DFT results

Within SevenNet-0 (machine-learned potential), AlGa4PSb4 [R3m, no. 160] is found to have an elastic constant C44 of 16.30 GPa, a Poisson's ratio νH in the Hill approximation of 0.324, a hardness (Vickers, empirical estimate) of 2.669 GPa, a longitudinal sound velocity vl (polycrystalline) of 3.741 km/s, an isotropic aggregate VS of 1.909 km/s and a Debye characteristic temperature from elastic data of 209.2 K.

the lithium potassium bismuth bromide LiK2BiBr6 [R-3, no. 148] (at the lattice parameters of LiK2BiCl6) was studied in HISS (remark: without LO-TO splitting), where its highest phonon wavenumber at q = 0 (without LO–TO splitting) equals 302 cm-1.

the Pt-Cu-Al compound PtCuAl2 [I4/mmm, no. 139] was studied in rVV10, where its formation energy equals -0.60 eV atom⁻¹.

Within MACE-MPA-0 (machine-learned potential), scheelite LuNbO4 [I41/a, no. 88] (remark: without LO-TO splitting) is found to have a highest phonon wavenumber at q = 0 (without LO–TO splitting) of 774 cm-1.

Ge2Ni6Si [P-62m, no. 189] was studied in optPBE-vdW (remark: doubtful: it relaxed to a cell whose proportions differ from the given one's by over 8%), where its mean density of states in a window of roughly ±0.2 eV centred on EF equals 0.323 states/eV per atom.

Within HSE06, the zinc indium selenide ZnIn2Se4 [P-42m, no. 111] ((001)-plane biaxial strain: -2%) is found to have a calculated min. direct gap of 1.884 eV, an E_strained − E_unstrained of 3.896 meV per atom and a mean in-plane stress σ∥ (positive = tensile) of -1.168 GPa. As measured, unstrained ZnIn2Se4 (alloy, I-42m) has a smallest direct gap of 1.82 eV.

ScZrCu2Ga2 [P-6m2] was studied in PET-MAD-S 1.6 (machine-learned potential), where its formation energy equals -0.54 eV atom⁻¹.

the potassium bismuth oxide KBiO2 [C2/c, no. 15] ((010)-plane biaxial strain: +1%) was studied in r²SCAN, where its E_strained − E_unstrained equals 1.145 meV per atom and its mean in-plane stress σ∥ (positive = tensile) equals 0.958 GPa.

Within r²SCAN, Ti4C2AsP [P-6m2] (on the lattice of Ti4C2SbP) is found to have a mean nearest-neighbor separation of 2.307 angstrom and an average of the 12 shortest interatomic distances from the As site of 2.974 angstrom.

Within MACE-MPA-0+D3(BJ) (machine-learned potential), H4LiNS4W [I-4, no. 82] (remark: without LO-TO splitting) is found to have a highest phonon wavenumber at q = 0 (without LO–TO splitting) of 3233 cm-1.

L12 Ag3Au was studied in r²SCAN, where its mass density equals 12.48 g/cc, its mean nearest-neighbor separation equals 2.904 angstrom, its a equals 4.107 angstrom and its average of the 12 shortest interatomic distances from the Au site equals 2.904 angstrom.

Mg5STe4 [I-4] was studied in HSE06, where its elastic constant C13 equals 34.78 GPa, its elastic constant C33 equals 52.16 GPa, its elastic constant C44 equals 20.80 GPa, its Poisson's ratio νH in the Hill approximation equals 0.338, its longitudinal sound velocity vl (polycrystalline) equals 4.131 km/s and its isotropic aggregate VS equals 2.043 km/s.

YTi2N3 [I4/mmm] was studied in GGA-PBEsol, where its volume equals 11.0 Å3/atom.

In2SSe [Cm, no. 8] (+2% axial strain in the [010] direction) was studied in rev-vdW-DF2, where its E_strained − E_unstrained equals 1.601 meV per atom and its stress along the uniaxial loading direction (positive for tension) equals 1.012 GPa.

As4Se3Te3 [Cm, no. 8] was studied in HSE06+D3(BJ), where its calculated min. direct gap equals 0.756 eV.

Within HSE06, CNRu2W2 [Pm, no. 6] is found to have a volume of 11.4 Å3/atom.

NaMoCl6 [R-3] was studied in v2-sregTM, where its magnetic moment per atom equals 0.12 μ_B/atom.

Within GGA-PBEsol, the cobalt boride CoB [Pnma, no. 62] ((010)-plane biaxial strain: -1.5%) is found to have a volume of 7.4 Å3/atom. In the lab, unstrained CoB (Pnma) shows a volume of 7.86 Å³/atom (diffraction).

CGaNZr [R3m, no. 160] was studied in HSE06, where its calculated min. direct gap equals 2.761 eV.

Within rVV10, AsHgISr [R-3m, no. 166] is found to have a bulk modulus B0 of 26 GPa.

Ge3MoSiTi [C2, no. 5] ((010) biaxial strain, ε∥ = -2.25%, ε⊥ = 0) was studied in HSE06, where its calculated E_gap equals 0.00 eV.

Within Stillinger-Weber (force field), Cd2SSe4Zn3 [R3m, no. 160] ((11-20)-plane biaxial strain: -4.5%) (remark: without LO-TO splitting) is found to have a highest phonon wavenumber at q = 0 (without LO–TO splitting) of 444 cm-1.

Bi4Ga2In5P3 [R3m, no. 160] was studied in GGA-PBEsol, where its volume equals 30.5 Å3/atom.

PoTeCl2 [C2/m] was studied in HSE06+D3(BJ), where its volume equals 28.0 Å3/atom.

Within TASK, tetradymite (Bi2Te2S) [R-3m] (+3.38% shear strain between [1-100] and [0001]) is found to have a calculated E_gap of 1.07 eV. Experimentally, unstrained Bi2Te2S (R-3m) has a band gap of 0.22 eV (polycrystal, from the Seebeck coefficient against temperature).

Within HSE06, K2TiTeO6 [Fm-3m] is found to have a calculated E_gap of 3.07 eV.

BrCs2I3Pb [Immm, no. 71] ((001)-plane biaxial strain: +1.6%) was studied in r²SCAN, where its volume equals 53.0 Å3/atom.

ClHNa2O [P21/m, no. 11] was studied in GGA-PBEsol, where its electron effective mass equals 0.42 mₑ.

Within GGA-PBEsol, Cd6Se2Te3S [C2] is found to have a mass density of 7.073 g/cc, a mean nearest-neighbor separation of 2.738 angstrom, an a of 7.086 angstrom, a length of lattice vector b of 12.41 angstrom, a unit cell dimension c of 7.092 angstrom and an angle between the a and c axes of the conventional cell of 110.1 degrees.

Within GGA-PBEsol, Cd4Mg3S5Se2 [R3m, no. 160] is found to have a hole eff. mass (directional harmonic avg.) of 0.480 mₑ.

the Zr-Au-Cu compound Zr3Au3Cu2 [P-62m, no. 189] was studied in HSEsol, where its mean density of states in a window of roughly ±0.2 eV centred on EF equals 0.762 states/eV per atom.

Within r2SCAN+D4, InSiS3 [P-31m] is found to have a total (electronic + ionic) dielectric constant of 11.2.